DFT results

revTPSS gives a freestanding sheet of Co1 I3 (C2/m) (2 monolayers) a theoretical minimum direct band gap of 0.916 eV. r2SCAN+D3(BJ) predicts that a freestanding sheet of S4 Sn1 Zr1 (C2/c) (2 monolayers) has a theoretical minimum direct band gap of 1.401 eV. HSE06+D3 gives a freestanding sheet of Ga2 In1 Te3 (C2/m) (2 monolayers) a theoretical minimum direct band gap of 1.979 eV. PBEsol+SOC predicts that potassium uranate (K<sub>2</sub>UO<sub>4</sub>) (I4/mmm) has a theoretical minimum direct band gap of 1.697 eV. Experimentally, bulk Li3TaO4 (alloy, Fm-3m) has a smallest direct gap of 4.95 eV (diffuse reflectance). HISS+SOC predicts that the (010) facet of lithium orthotantalate (Li<sub>3</sub>TaO<sub>4</sub>) (C2/m) (6.1-Å-thick slab) has a theoretical minimum direct band gap of 6.950 eV. HSE gives the (010) facet of Cu1 In1 Y4 (P2<sub>1</sub>/m) (3.5-Å-thick slab) (remark: doubtful: the gap is so narrow that the bands may be crossed or inverted) a theoretical minimum direct band gap of 0.064 eV. HSE gives a freestanding sheet of Br6 Ge1 Pb2 (P-31m) (4 monolayers) a theoretical minimum direct band gap of 3.032 eV and a hole eff. mass (directional harmonic avg.) of 1.653 mₑ. HSEsol predicts that the (100) facet of In1 N4 Sc1 Y2 (Pmm2) (11.9-Å-thick slab) has a theoretical minimum direct band gap of 2.218 eV. GGA-PBEsol gives the (010) facet of ytterbium fluoride (YbF<sub>3</sub>) (Pnma) (16.9-Å-thick slab) (remark: 4f levels left out) a theoretical minimum direct band gap of 6.920 eV. HSE12s gives the (010) facet of Ca1 Rb2 Se4 Sn2 (C2/m) (8.3-Å-thick slab) a theoretical minimum direct band gap of 1.737 eV. r²SCAN gives the (100) facet of As1 Ga1 In4 P4 (I-4m2) (4.1-Å-thick slab) a theoretical minimum direct band gap of 1.544 eV. rVV10 predicts that a freestanding sheet of ordered WS<sub>1.5</sub>Te<sub>0.5</sub> (C2/m) (4 monolayers) has a theoretical minimum direct band gap of 1.283 eV. optB86b-vdW gives the (11-20) facet of Ca1 P2 Zr1 (R3m) (9.4-Å-thick slab) (remark: doubtful: the gap is so narrow that the bands may be crossed or inverted) a theoretical minimum direct band gap of 0.097 eV. HISS gives Fr1 H2 Na1 (P4/nmm) a theoretical minimum direct band gap of 4.056 eV. HISS gives the (010) facet of Cd1 Hg1 Se3 Zn1 (Cm) (6.3-Å-thick slab) a theoretical minimum direct band gap of 2.474 eV. HSE predicts that the (10-10) facet of Cs4 Cu1 Rb1 Sb2 (R-3m) (9.1-Å-thick slab) (remark: doubtful: the gap is so narrow that the bands may be crossed or inverted) has a theoretical minimum direct band gap of 0.248 eV.